DFT results

C15 NbCo2 by r²SCAN+D3 → net magnetization 1.10 μB per atom
omeiite (OsAs2) (Pnnm) by optB86b-vdW → cell volume per atom 17.1 Å³/atom; vs experiment: volume 16.82 Å³/atom (diffraction)